DFT-r2SCAN run on SrPtIn in Pnma finished: density = 8.98 g/cc, E_hull (compound itself excluded from the hull) = -16 meV/atom, E_coh = 4.17 eV/atom, DOS at EF = 0.48 per eV per atom
the Bethe-Salpeter equation (on r²SCAN's bands) run on CsYZnSe3 in Cmcm finished: lowest singlet exciton binding energy from the Bethe–Salpeter equation = 0.386 eV, energy of the first bright exciton relative to the lowest singlet exciton = 0.000 meV, offset above S1 of the lowest singlet exciton that is not optically dark = 0.000 meV, first bright exciton's total oscillator strength = 0.30 per nm³, oscillator strength f of the lowest-energy bright exciton, maximized over light polarization = 0.9 per nm³, exciton singlet–triplet splitting = 78.9 meV
r²SCAN+rVV10 with independent particles and r²SCAN+rVV10's gap run on KSrAs in P4/nmm finished: high-frequency dielectric constant ε∞ in the independent-particle approximation = 5.96, spread of the absorption onset energy E_onset between polarisations = 0.20 eV
r²SCAN with the coupling to phonons run on PdCuH in P4/mmm finished: r2SCAN Sommerfeld coefficient = 1.55 mJ/(mol K²)
DFT-r2SCAN run on NaICl4 in P4/mcc finished: high-frequency dielectric constant ε∞ = 3.72, minimum optical vibrational frequency = -22 1/cm, highest phonon frequency at Γ with the non-analytical term correction = 304 1/cm
DFT-PBEsol run on NbP2 in C2/m finished: PBEsol orientation-averaged coefficient of linear thermal expansion α at 300 K in the full quasiharmonic approximation = 5.3 ppm/°C, fraction of the positive thermal expansion canceled by negative-Grüneisen modes at 300 K (PBEsol) = 1 %
vdW-DF3-opt2 run on PbBiAsTe in Pmm2 finished: ΔHf = -0.14 eV/atom
DFT-HSE06 run on SrTiN2 in P4/nmm finished: calculated Eg = 1.94 eV; vs measured: band gap 1.63 eV (polycrystal, optical absorption edge)
DFT-PBEsol run on PtAu in P63/mmc finished: density = 20.38 g/cc, DOS at EF = 0.50 per eV per atom
DFT-r2SCAN run on Th3Pt4 in R-3 finished: net magnetic moment μ = 0.00 μB/atom
DFT-r2SCAN run on NaLaS2 in R-3m finished: static dielectric constant ε0 = 13.9
r²SCAN+rVV10 run on Li2ZnAl in F-43m finished: spectral width of the transparent region above the lowest plasmon frequency = 0.20 eV, photon-energy span of the hyperbolic band = 0.00 eV, chroma = 46, lightness L* = 57, colour coordinate a* = 35, CIELAB b* = -29
DFT-HSE06 run on BaThBr6 in Pmma finished: calculated smallest direct gap = 4.01 eV
r²SCAN+rVV10 run on TeO2 in P21/c finished: static dielectric constant ε0 = 18.3; vs measured: TeO2 (P41212): static permittivity 23.44 (single crystal)
r²SCAN+rVV10 run on Re3SnSbAs5 in Fmm2 (remark: without LO-TO splitting) finished: highest-frequency Γ mode without LO–TO splitting = 278 1/cm
DFT-r2SCAN run on Mo5Ni3P4 in Pm finished: density = 8.45 g/cc, E_hull (compound itself excluded from the hull) = 82 meV/atom, E_coh = 5.11 eV/atom, DOS at EF = 0.62 per eV per atom
DFT-r2SCAN run on LiPtSb in F-43m finished: density = 9.30 g/cc, E_coh = 3.93 eV/atom, DOS at EF = 0.45 per eV per atom
a learned potential, quasi-harmonic to first order, on a structure that the potential relaxed and DFT didn't run on Hf3Ir2Si3 in Cmcm finished: direction-averaged linear CTE at 300 K (MLIP) = 7.1 ppm/°C, linear thermal expansivity α averaged over 300–1000 K with a machine-learned force field = 7.6 ppm/°C, MLIP-predicted mode-averaged Gruneisen parameter at T = 300 K = 1.87, constant-volume temperature derivative of pressure at 300 K from a machine-learned force field = 4.32 MPa/K, a-axis CTE at 300 K (MLIP) = 10.3 ppm/°C, αb (300 K, MLIP) = 2.2 ppm/°C
DFT-PBEsol run on KHoTi2O6 in Pmc21 finished: ΔHf = -3.13 eV/atom
DFT-r2SCAN run on MgCdSi2As4 in P2221 finished: high-frequency dielectric constant ε∞ = 9.93
r²SCAN+rVV10, averaged at 300 K run on NaSmSe2 in R-3m finished: average effective mass of holes = 1.05 mₑ
DFT-r2SCAN run on Y3Os8B6 in Fmmm finished: mean atomic volume = 13.6 Å³ per atom
the Bethe-Salpeter equation (on r²SCAN's bands, from G0W0's gap) run on CdB21N21 in P-6, gap: G0W0 finished: calculated E_opt (lowest bright exciton, QP gap from G0W0) = 4.93 eV
DFT-r2SCAN run on SrSn4 in Cmcm finished: photon-energy span of the hyperbolic band = 0.00 eV, chroma = 3, lightness L* = 89, colour coordinate a* = 0.00, CIELAB b* = 3, minimum ħω_p over polarizations = 4.84 eV
DFT-PBE run on ScCuSn in P63mc finished: ΔHf = -0.54 eV/atom
DFT-r2SCAN run on CsAsO3 in Cmc21 finished: mean atomic volume = 21.8 Å³ per atom
r²SCAN+rVV10 run on Na2Li2AgCl5 in Immm finished: density = 2.95 g/cc, E_hull (compound itself excluded from the hull) = 18 meV/atom, E_coh = 3.35 eV/atom
r²SCAN+D4 run on Ti(SCN)2Cl2 in P-1 finished: density = 2.14 g/cc, E_hull (compound itself excluded from the hull) = 224 meV/atom
HSE06+D3 run on PbSnI4 in P21/m finished: calculated smallest direct gap = 1.91 eV, calculated fundamental gap including spin–orbit effects = 1.59 eV, density = 5.72 g/cc, E_hull (compound itself excluded from the hull) = 41 meV/atom
r²SCAN+D4 run on HfTi2S6 in C2/m finished: calculated Kane energy at the minimum direct band gap = 0.04 eV
DFT-r2SCAN run on Cs4Pd7H4 in P-3m1 finished: highest Γ-point phonon frequency without LO–TO splitting = 1120 1/cm, frequency ω of the phonon with the highest infrared intensity = 998 1/cm, IR intensity ratio I_max/ΣI = 59 %, IIR of the most intense line = 920 km/mol per formula unit, total IR intensity per unit volume = 4.91 km/mol per Å³
r²SCAN+rVV10 run on SnN2H2 in I-42d finished: net magnetic moment μ = 0.00 μB/atom